Computed values

HSE06 run on MnZrF6 (space group No. 148), on the lattice of MnVF6 finished: total magnetic moment per atom = 0.62 μB per atom
M05-2X run on KFeO3 (space group No. 146) finished: total magnetic moment per atom = 0.00 μB per atom
PBEsol+SOC run on Ni3Pd (space group Pm-3m), on the lattice of Ni3Fe finished: total magnetic moment per atom = 0.58 μB per atom [observed: unstrained Ni0.75Pd0.25 (alloy, Fm-3m): saturation moment per atom 0.59 μB]
rSCAN run on NbMn4Cd (space group No. 216) finished: total magnetic moment per atom = 2.16 μB per atom